MS2 gives FePt2 in P-3m1 (remark: doubtful: it includes the strain energy of another functional's geometry) a formation enthalpy of -0.16 eV per atom.

r²SCAN+rVV10 predicts that ZrSn4S8Se2 in P3m1, trigonal (under biaxial strain of +0.5% in the (0001) plane) has a hole eff. mass (directional harmonic avg.) of 0.654 mₑ.

PET-OMAD-S (machine-learned potential) gives ordered Ga0.875Al0.125As in Cm, monoclinic an atomic volume of 22.7 Å³ per atom.

DFT-r2SCAN gives zinc-blende beryllium monosulfide (uniaxially strained by -1% along [001]) a CBM effective mass of 0.37 mₑ.

MACE-MPA-0 (machine-learned potential) predicts that Ag3Cu3Sn2 in Pmm2, orthorhombic has a lowest zone-center optical phonon frequency (negative if imaginary) of 38.73 1/cm.

DFT-PBEsol gives Zr4VC5 in R-3m, rhombohedral (under biaxial strain of +0.75% in the (0001) plane) an atomic volume of 12.0 Å³ per atom.

DFT-PBE gives In2GaP2As in Imm2, orthorhombic a B_0 of 60 GPa.

r²SCAN+rVV10 gives rutile-type silicon(IV) oxide (at 2.5 GPa) an atomic volume of 7.7 Å³ per atom. When SiO2 (P42/mnm) at ambient pressure is measured, the volume is 7.79 Å³/atom (diffraction).

DFT-PBE gives ordered AlSb0.25As0.75 in P-43m, cubic (uniaxially strained by -1.5% along [001]) a CBM effective mass of 0.14 mₑ.

PBE+D3(BJ) gives TiSn2S2Se4 in P3m1 (-1% uniaxial strain along [11-20]) a strain-induced change in total energy of 0.814 meV per atom and a uniaxial stress σ (positive in tension) of -1.099 GPa.

revPBE predicts that NaYBi6 in P4/mmm, tetragonal (under biaxial strain of -3% in the (001) plane) has an atomic volume of 31.6 Å³ per atom.

DFT-PBEsol predicts that 4H-carborundum in P63mc, hexagonal (P63mc before relaxation) (remark: doubtful: it includes the strain energy of another functional's geometry) has a formation enthalpy of -0.27 eV per atom. Experiment gives it a formation enthalpy of -66.6 kJ/mol (4H).

DFT-PBEsol gives ordered ZnSe0.5Te0.5 in P-4m2, tetragonal (under biaxial strain of +1% in the (100) plane) a lattice parameter c of 5.893 Å, a crystallographic density D_x of 5.515 g cm⁻³, a nearest-neighbor distance averaged over all atoms of 2.513 Å, a minimum first-shell coordination distance d_min of Te of 2.607 Å, a longest Te bond length in the first coordination shell of 2.615 Å and a strain along the (100) plane normal of -0.708 %.

DFT-PBEsol gives Ti3O in P312 (-1% biaxial strain in the (0001) plane) a strain along the (0001) plane normal of 0.584 %.

DFT-PBEsol gives Cd2MgSe3 in I-4m2, tetragonal (remark: without LO-TO splitting) an ω_max(Γ) of 289 1/cm.

DFT (LDA) gives dicalcium plumbide in Fm-3m, cubic an atomic volume of 33.9 Å³ per atom.

MACE-MPA-0 (machine-learned potential) gives MoCoSi4 in R-3m, rhombohedral a B_0 of 144 GPa.

DFT-PBEsol gives Na2SnCSiO7 in P21/m, monoclinic a cell parameter a of 5.277 Å, a unit cell dimension b of 6.648 Å, a lattice parameter c of 9.122 Å, a crystallographic density D_x of 3.288 g cm⁻³, a nearest-neighbor distance averaged over all atoms of 1.656 Å and a β (conventional cell) of 91.55 degrees.

DFT-r2SCAN gives WMoGeSi3 in Amm2, orthorhombic an atomic volume of 13.8 Å³ per atom.

revTPSS gives MoAg in Cmmm, orthorhombic (uniaxially strained by +1.5% along [100]) a calculated band-gap energy of 0.00 eV.

DFT (LDA) predicts that MnPt3 in Pm-3m, cubic (in the MnCo3 lattice) has a DOS near E_F (about ±0.2 eV) of 1.078 states/eV per atom and a maximum local spin moment of 0.000 Bohr magnetons. When unstrained MnPt3 (phase not stated) is measured, the ordered moment is 3.6 μB (for Mn, 77 K, atomically ordered).

WC predicts that Ba2ZrHfO6 in P4/mmm, tetragonal has a formation enthalpy of -3.58 eV per atom.

DFT-PBEsol gives LaFe2AsN in Cmcm, orthorhombic (under biaxial strain of -1% in the (100) plane) a DOS near E_F (about ±0.2 eV) of 0.593 states/eV per atom, a strain-induced change in total energy of 2.651 meV per atom and an average in-plane normal stress (+ tensile, − compressive) of -3.120 GPa.

revPBE gives cubic zirconium(IV) oxide in Fm-3m, cubic (remark: without LO-TO splitting) an ω_max(Γ) of 547 1/cm. In the lab, ZrO2 (monoclinic, P21/c) shows a highest zone-centre phonon of 753 cm⁻¹ (powder, Raman spectroscopy).

PBE+D3(BJ) gives ordered Cd0.25Zn0.75O in Cm, monoclinic (uniaxially strained by +2% along [100]) an atomic volume of 13.3 Å³ per atom.

PBE+D3(BJ) predicts that WMoS3Te in P3m1, trigonal (under biaxial strain of +2% in the (0001) plane) has a strain-induced change in total energy of 11.25 meV per atom and an average in-plane normal stress (+ tensile, − compressive) of 4.762 GPa.

PET-OMAD-S (machine-learned potential) gives Au2In3Sn in R3m, rhombohedral (uniaxial ε_[1-100] = +1.5%, ε_⊥ = 0) a strain-induced change in total energy of 1.368 meV per atom and a uniaxial stress σ (positive in tension) of 1.197 GPa.

rev-vdW-DF2 predicts that Ge2Y2Te5 in P-3m1, trigonal (under biaxial strain of +1.5% in the (0001) plane) has a calculated smallest valence-to-conduction band gap at the same k-point of 0.806 eV.

PBEsol+D3 predicts that ordered HgS0.5Se0.5 in P-4m2, tetragonal (under biaxial strain of +1% in the (001) plane, other dimensions fixed) has a lowest zone-center optical phonon frequency (negative if imaginary) of 30.92 1/cm.

SCAN gives NaLiSn4As4 in P2/m, monoclinic (under biaxial strain of +1.6% in the (001) plane) a DOS near E_F (about ±0.2 eV) of 0.311 states/eV per atom.

PBEsol+D3(BJ) predicts that NaAu3Se2 in P-3m1, trigonal has a stiffness matrix element C13 of 24.21 GPa, a stiffness matrix element C33 of 38.27 GPa, a stiffness matrix element C44 of 19.77 GPa, an isotropic Poisson ratio (VRH) of 0.374, a polycrystalline longitudinal sound velocity of 2.278 km/s and a transverse elastic wave velocity in the polycrystal of 1.021 km/s.

r²SCAN+D3(BJ) gives CdMgSn2O6 in R3 (+2.4% biaxial strain in the (11-20) plane) a CBM effective mass of 0.24 mₑ.